DFT results

crystal & symmetry & case & functional & remark & result & experimental value \\
\hline
cubic ruthenium aluminide & Pm-3m & free-standing 1.05 nm thick (110) film, slab of 5 atomic layers, ordered Cl adlayer (7.9 atoms/nm²) on the top surface, 300 K, transport along [1-10] & PBEsol on rescaled r²SCAN geometries & not checked against measurements; functionals differ widely on its moments; the adsorbed atoms are so close that they probably repel and overlap & ballistic conductance per unit width 10.6 G₀/nm; ballistic conductance per unit area 0.778 ×10¹⁵ S/m²; ballistic G/A as a fraction of the bulk value 0.568; conductivity ratio σ/σ_bulk assuming equal, constant relaxation times 0.310; ballistic conductance ratio G/G_clean (same crystallographic direction) 0.844 & - \\
gas-phase EI fragmentation pathway Lu(OH)3 + e⁻ → [Lu(OH)2]⁺ + OH + 2e⁻ & - & - & r²SCAN-D4//ωB97X-D3(BJ) & not checked against measurements & 0 K thermochemical threshold energy 11.11 eV & - \\
P63mc GaN containing 2.7×10²¹ cm⁻³ of Te_N substitutional defects (6.25% of N sites) & - & neutral impurities periodically arranged on sites of 3m symmetry, cell dimensions from r2SCAN for the undoped crystal & r²SCAN & not checked against measurements & ⟨d_NN⟩ around Te 2.394 Å; smallest first-neighbour distance around tellurium 2.384 Å; largest distance from Te to a nearest neighbor 2.423 Å; deviation of the tellurium position from the ideal site 0.05 Å; average distance from the original host atom to its nearest neighbors before substitution 1.948 Å & - \\
InP (F-43m) with C replacing 3.7% of the In atoms (7.3×10²⁰ cm⁻³) & - & periodic array of neutral dopants, at the undoped r2SCAN+rVV10 lattice, site symmetry 3m, no spin-orbit coupling & LAK on r²SCAN geometries & not checked against measurements; another form is close in energy, and other methods may prefer it; one dopant per cell can't show mixed charge states & number of free charge carriers in the host bands per impurity atom 0.00 & - \\
Rh(111) slab with a CH3 adsorbate layer & - & supercell area of 1.01 nm² & rev-vdW-DF2 & a forced packing, past saturation & adsorption energy per adsorbate averaged over the adlayer, 10.9 per square nanometre, negative if bound -1.59 eV; adsorption energy per adsorbate averaged over the adlayer, 11.9 per square nanometre, negative if bound -1.40 eV & - \\
monoclinic vanadium tetrafluoride & P2_1/c & - & rev-vdW-DF2 & has imaginary modes; open d shells are described poorly without a U & mean atomic volume 12.8 Å³ per atom & volume 12.83 Å³/atom (diffraction) \\
bare GaAs(110) & - & surface Ga atom (bonded to 3 As, and to N of the adsorbate; 0.4 Å below the adsorbate-free surface's top heavy atom) beside intact adsorbed pyridine, coverage 0.74 per nm² & r²SCAN ΔSCF on r²SCAN+rVV10 geometries & its lab check passed, but had no case like this & Ga 2p3/2 binding energy shift relative to the substrate peak 0.08 eV; Ga 2p3/2 initial-state shift vs. the substrate line -0.23 eV; relaxation contribution to the Ga 2p3/2 chemical shift with respect to the substrate peak 0.31 eV & - \\
gaseous TeMe⁻ & - & anion of: methyltellurium & ωB97M-V//ωB97X-D3(BJ) & - & 2S+1 (ground state) 1 & - \\
amorphous phase of In-Ga-Zn-O with 3:1:1 cation stoichiometry & - & O atom (bonded to 3 In; 3.72 Å from the defect) at an O vacancy (charge +2; the missing O was bonded to 2 In and 2 Zn; nearest metals In at 2.2 Å, In at 2.3 Å, Zn at 2.4 Å, Zn at 2.8 Å and Zn at 3.0 Å) & r²SCAN & such values missed their lab check; a learned potential made the glass & NQCC C_Q for ¹⁷O 5.17 MHz; asymmetry parameter of the nuclear quadrupole interaction 0.42 & - \\
CHC* → C2* + H* on Ru(0001) already carrying 5.9 × 10¹⁴ N adatoms/cm² & - & supercell area of 1.02 nm² & r²SCAN+rVV10//rev-vdW-DF2 & not checked against measurements; the layer rearranges into a higher form than its reference, and a lower one may exist & energy change of the surface reaction, each species adsorbed on its own 0.65 eV & - \\
amorphous oxide of In and Zn in the atomic ratio 1:3 & - & In atom (bonded to 6 O; 3.30 Å from the defect) at an O vacancy holding two H (charge 0; as two H on metals; the missing O was bonded to 2 In and 2 Zn; nearest metals Zn at 1.9 Å, Zn at 2.3 Å, In at 2.4 Å, In at 2.6 Å and Zn at 2.7 Å) & r²SCAN & such values missed their lab check, which had only other elements; a learned potential made the glass; includes a lasting rearrangement of the glass; the sign means little, as η is near 1 & ¹¹⁵In C_Q -120 MHz; asymmetry parameter of the nuclear quadrupole interaction 0.99 & - \\
Si(100)-(2×1):F with one F per dimer atom & - & etch step (*Si)2(*SiF)Si• + HCl(g) → (*Si)2(*SiF)SiCl + H(g) (the dangling bond taking Cl from HCl), cell area 1.18 nm² & HSE06-D3(BJ)//r²SCAN+rVV10 with a CCSD(T) cluster correction & not checked against measurements & pre-reaction adsorption energy (negative = favorable) -0.27 eV; ΣE(isolated products) − ΣE(isolated reactants) 0.43 eV; ΔE (separated reactants → adsorbed products) 0.42 eV; desorption energy of the gas-phase product 0.00 eV & - \\
interstitial O in amorphous In-Ga oxide (In:Ga = 1:2) & - & at a site where it rests at charge 0 as a peroxide ion, with O bonded to Ga at 1.97 Å, Ga at 1.99 Å, and O bonded to Ga at 2.13 Å, In at 2.23 Å & HSE06 & a learned potential made the glass; not checked against measurements, and a related check on crystals missed; the RPA puts such levels lower in energy; one site in one model & transition level ε(0/2−) measured down from the CBM 1.00 eV & - \\
pristine molybdenum (110) substrate & - & Cl atom (in Cl3Si; bonded to Si) of the adsorbed product of the step SiCl4 → SiCl3* + Cl*, adsorbate coverage of 0.89 per nm² & r²SCAN ΔSCF on r²SCAN+rVV10 geometries & its lab check passed, but had no case like this; the product may have lower forms; a charge-transfer final state, so the main line may lie higher & BE(Cl 2p3/2) relative to the Fermi edge with single-line experimental calibration 199.31 eV & - \\
reaction (1/2) Al2I6(cr) → AlI3(g) & - & molecular crystal in the P21/c structure, primitive cell of 2 formula units & rev-vdW-DF2 & this method missed its lab check on differences between like compounds; this functional's sublimation energies depend on the pseudopotentials & static-lattice sublimation energy 114.8 kJ/mol; latent heat of sublimation at 298 K 110.0 kJ/mol & - \\
alpha-aluminum oxide & - & Br interstitial (Br_i), minimum-energy geometry along the jump path & PBEsol & not checked against measurements & minimum eigenvalue of the elastic dipole tensor P(q = -1), electron chemical potential at the VBM (positive for a defect that expands the host) 24.9 eV; intermediate principal value of the elastic dipole tensor (positive = expansive) for charge state -1, Fermi level at the VBM 41.5 eV; largest principal elastic dipole component, q = -1, Fermi level referenced to and set at the VBM (positive sign for lattice dilation) 55.4 eV & - \\
amorphous Si40O40N18C10H14 cell representing SiOCN with 11 at.% H & - & one He atom, at the bottleneck of one simulation cell, in a ring of 9 Si, 6 N and 3 O atoms, centered 1.66 Å from the nearest atom of the unperturbed glass, shortest contact He–H 1.85 Å & transition-state theory on r²SCAN+rVV10 & not checked against measurements; the glass is a bond-switching model; uncertain by an order of magnitude or more; a real film may be far more permeable & log₁₀[P/(mol m⁻¹ s⁻¹ Pa⁻¹)] (that cell, dilute gas, 25 °C) -17.2; log₁₀[P/(mol m⁻¹ s⁻¹ Pa⁻¹)] (that cell, dilute gas, 200 °C) -15.7; log₁₀[P/(mol m⁻¹ s⁻¹ Pa⁻¹)] (that cell, dilute gas, 400 °C) -14.9 & - \\
aqueous half-reaction [Cu(NH2OH)(H2O)5]²⁺ + e⁻ ⇌ [Cu(NH2OH)(H2O)3]⁺ + 2 H2O & - & ligand, in any protonation state: hydroxylamine & ωB97M-V/C-PCM//B3LYP-D4 with no outer waters and a literature proton hydration energy & the same calculation in ωB97M-V/SMD missed its lab check & E°_red (vs. SHE) 0.92 V & - \\
gas-phase dissociative electron attachment e⁻ + Mo(CO)(PMe3) → Mo(CO)⁻ + PMe3 & - & - & ωB97M-V//ωB97X-D3(BJ) & not checked against measurements; a ground state's spin is unsure; spin-contaminated & 0 K thermochemical threshold energy 0.64 eV & - \\
monoclinic P21/c Hf0.5Zr0.5O2 with 6.25% cation-site Er doping and 1.56% of O sites vacant for charge compensation & - & in-plane lattice fixed to the polar phase's (001) plane at +2% biaxial strain, most stable orientation of this phase, one Hf15Zr15Er2O63 special quasirandom structure & r²SCAN+rVV10 & not checked against measurements & pseudocubic lattice parameter, shortest axis 5.156 Å; intermediate pseudocubic lattice parameter 5.160 Å; longest pseudocubic lattice constant 5.366 Å & - \\
tetragonal tantalum phosphide & I4_1md & - & RPBE on rescaled r²SCAN geometries & not checked against measurements & area-normalised bulk conductance in the ballistic limit ([100] direction, 300 K) 0.0504 ×10¹⁵ S/m² & - \\
pristine cobalt (0001) substrate & - & F atom (bonded to Mo; F-Mo 1.83 Å; one of 2 alike) of intact adsorbed MoF6, adsorbate coverage of 1.19 per nm² & RPBE ΔSCF on r²SCAN+rVV10 geometries & not checked against measurements; at best metastable, as a reacted form is lower; a charge-transfer final state, so the main line may lie higher & F 1s binding energy shift relative to F bonded to Mo in gas-phase MoF6 (work function of the adsorbate-free surface added) -4.37 eV & - \\
amorphous In-Ga oxide (In:Ga = 1:5) & - & O atom (bonded to 3 Ga at 1.85 to 1.97 Å), defect-free, quenched sample 2 & HSE06 on r²SCAN geometries & such values missed their lab check; a learned potential made the glass & NQCC C_Q for ¹⁷O 7.57 MHz & - \\
(221)-oriented cubic nickel disilicide surface & Fm-3m & outer planes as cut: Si2/Ni/Si2/Ni at depths of 0.0/0.5/0.9/1.4 Å & RPBE//rev-vdW-DF2 & not checked against measurements & surface energy σ (at mid-range chemical potentials) 1.08 J m⁻² & - \\